According to r²SCAN+U, Na₃Dy₄BiCu₂₄O₃₂ in Im3̄ has a volume per atom of 10.8 Å^3/atom.
At the DFT (r2SCAN) level, niobium thallium carbide (Nb₇Tl₂C₆) in P3̄m1 shows a volume per atom of 13.5 Å^3/atom.
At the r²SCAN+rVV10 level, lanthanum sulfide in Ia3̄ shows a volume per atom of 30.1 Å^3/atom. In experiments on La2S3 (Pnma), the volume is 25.78 Å³/atom (diffraction).
According to DFT (r2SCAN), barium rhodium phosphide (BaRh₂P₄) in I4/mmm has a volume per atom of 18.9 Å^3/atom.
At the DFT (r2SCAN) level, tantalum aluminum boride (Ta₂AlB₆) in P6/mmm shows a volume per atom of 8.9 Å^3/atom.
According to DFT (r2SCAN), manganese aluminum boride (MnAlB) in Cmcm has a volume per atom of 10.5 Å^3/atom.
According to DFT (r2SCAN), GeSBrCl in Pna2₁ has a volume per atom of 31.4 Å^3/atom.
According to DFT-PBEsol, PbHg₂Sc₃Hf₃N₅ in R3m has a volume per atom of 14.8 Å^3/atom.
According to hybrid DFT (HSE06), Mg₄(CN₂)N₂ in Pnma has a volume per atom of 11.1 Å^3/atom.
At the r²SCAN+U level, Ba₄Fe₃Cr(SO₄)₈ in P1 shows a volume per atom of 14.3 Å^3/atom.
At the DFT (r2SCAN) level, Li₂RhZn intermetallic in F4̄3m shows a volume per atom of 13.1 Å^3/atom.
According to DFT (r2SCAN), LiRh₂Al intermetallic in Fm3̄m has a volume per atom of 12.7 Å^3/atom.